First-principles data

When BaSi (space group Cmcm) is calculated with r²SCAN, the formation energy is -0.53 eV per atom. In the lab, it shows a formation enthalpy of -100 kJ/mol (give or take 0.03, by Knudsen effusion).
When the CaFe4Al8(1 0 0) surface (space group I4/mmm) is calculated with r²SCAN, the γ_surf is 1.53 J/m^2.
When Mn10Ge3Si3 (space group P-62m) is calculated with PBEsol+DMFT at 600 K with a fixed double counting, paramagnetic, the energy gap from paramagnetic DMFT is 0.0 eV, the maximum DMFT instantaneous local moment √⟨m_z²⟩ is 3.26 Bohr magnetons and the max. long-lived local moment m_z (DMFT, PM phase) is 2.96 Bohr magnetons.
When cubic perovskite CsCaBr3 (space group Pm-3m) is calculated with HSE06, the calculated E_g^dir is 5.97 eV and the bandgap calculated with spin–orbit coupling (SOC) is 5.61 eV.
When CsCoAlF6 (space group Imma) is calculated with HSE06, the maximum magnetic moment on an individual atom is 2.65 Bohr magnetons, the magnetic polarization J is 0.00 T and the energy advantage of parallel spin alignment over the best alternative arrangement is -3 meV per magnetic atom.
We ran HSE06, on r2SCAN's cells on CaTi(BO3)2 (space group R-3) and found that its pressure coefficient of the HSE06 band gap is 24.3 meV per GPa and its volume deformation potential a_V of the HSE06 gap is -2.99 eV.
We ran r2SCAN+rVV10 on the (130) surface of Ca3Bi2O (space group Pbam) (remark: perhaps lowered by a distortion) and found that its γ_surf is 0.68 J/m^2.
When the Sc2GeN(20-21) surface (space group P6_3/mmc) is calculated with r2SCAN+rVV10, the γ_surf is 1.61 J/m^2.
When hemimorphite (Zn4Si2O7(OH)2·H2O) is calculated with G₀W₀@r2SCAN, the calculated E_g,dir − E_g (G0W0, no excitonic effects) is 0.26 eV.
We ran PBEsol on the Nb3Mn3C(1 1 0) surface (space group Fd-3m) and found that its γ_surf is 3.12 J/m^2.
When LuCoGe (space group Pnma) is calculated with r²SCAN, the magnetic moment is 0.00 μB/atom.
We ran r2SCAN+rVV10 on Ca6MoO8 (space group Fm-3m) and found that its crystal density is 3.67 g/cm3, its ΔE vs. competing phases is 43 meV/atom and its cohesive energy (E_coh) is 5.85 eV per atom.
When Ag2Al2Te3S (space group C2) is calculated with HSE06+D3, the formation energy is -0.49 eV per atom.
When wolframite-type MnMoO4 is calculated with r²SCAN, the crystal density is 5.32 g/cm3, the ΔE vs. competing phases is -58 meV/atom and the cohesive energy (E_coh) is 5.53 eV per atom. Experiment gives MnMoO4 (α, C2/m) a density of 4.05 g/cm³ (297 K, pycnometry).
We ran r²SCAN on the Fe4Ni(1 0 1) surface (space group I4/m) and found that its γ_surf is 2.60 J/m^2.
When Ba4Sr2Y3Sb3O18 (space group P1) is calculated with HSE06, the calculated energy band gap is 5.69 eV.